Simulation summary

| formula | symmetry | system | theory | remark | result | observed |
|---|---|---|---|---|---|---|
| BaSr<sub>2</sub>CdTe<sub>4</sub> (barium strontium cadmium telluride) | No. 65 | - | hybrid DFT (HSE06) | - | theoretical smallest direct gap 1.777 eV | - |
| rhombohedral V<sub>2</sub>O<sub>3</sub> | - | +2% biaxial strain in the (11-20) plane, other dimensions held | DFT (r2SCAN) | - | D(E) averaged from about 0.2 eV below to about 0.2 eV above E<sub>F</sub> 0.463 states/eV per atom; spin polarization ratio near the Fermi energy 100 %; largest local magnetic moment (spin contribution) 1.675 Bohr magnetons | unstrained V2O3 (R-3c): ordered moment 1.2 μB (for V) |
| BaLiN (barium lithium nitride) | No. 107 | - | hybrid DFT (HSE06) | - | theoretical smallest direct gap 1.889 eV; directionally averaged hole effective mass (harmonic mean) 0.751 m_0 | - |
| M-type LuTaO<sub>4</sub> | No. 15 | - | hybrid DFT (HSE06) | - | theoretical E<sub>gap</sub> 5.75 eV | - |
| AlBP2 | P-4m2 | +0.5% biaxial strain in the (001) plane | DFT (r2SCAN) | - | a 3.504 angstrom; unit-cell parameter c 5.195 angstrom; crystal density 2.596 g/cm^3; mean nearest-neighbor separation 2.125 angstrom; shortest B nearest-neighbour distance 2.063 angstrom; maximum first-shell bond length around boron 2.063 angstrom | - |
| Ra<sub>2</sub>SrCaBr<sub>8</sub> (radium strontium calcium bromide) | No. 12 | - | DFT (r2SCAN) | without LO-TO splitting | highest-frequency Γ mode without LO–TO splitting 154 cm⁻¹ | - |
| MgBeHg<sub>2</sub>S<sub>4</sub> (magnesium beryllium mercury sulfide) | No. 121 | - | PET-OMAD-S (machine-learned potential) | - | lowest optical phonon frequency at Γ (imaginary shown as negative) 39.82 cm⁻¹ | - |
| CuCd<sub>2</sub>InSe<sub>4</sub> (copper cadmium indium selenide) | No. 8 | +2% biaxial strain in the (010) plane, other dimensions held | DFT-PBEsol | - | lowest optical phonon frequency at Γ (imaginary shown as negative) 39.24 cm⁻¹ | - |
| CdZnSSe | P3m1 | -0.8% biaxial strain in the (0001) plane | SCAN0 | - | theoretical E<sub>gap</sub> 3.11 eV | Cd0.5Zn0.5S0.5Se0.5 (wurtzite, P63mc): band gap 2.45 eV (film, 300 K, optical transmission) |
| MnCoTe (manganese cobalt telluride) | No. 216 | - | MACE-MPA-0 (machine-learned potential) | - | volume per atom 17.0 Å³ per atom | - |
| Nb2MoZn | P4/mmm | - | MACE-MPA-0 (machine-learned potential) | - | C<sub>44</sub> 53.86 GPa; Poisson's ratio ν<sub>H</sub> in the Hill approximation 0.335; speed of sound (longitudinal, polycrystalline) 5.408 km/s; polycrystalline shear wave velocity 2.695 km/s; elastic-constant Debye temperature T<sub>D</sub> 353.4 K | - |
| Mg2Pb3 | R-3m | - | DFT-PBEsol | - | a 3.481 angstrom; unit-cell parameter c 38.25 angstrom; crystal density 8.315 g/cm^3; mean nearest-neighbor separation 3.183 angstrom; shortest Pb nearest-neighbour distance 3.172 angstrom; maximum first-shell bond length around lead 3.502 angstrom | - |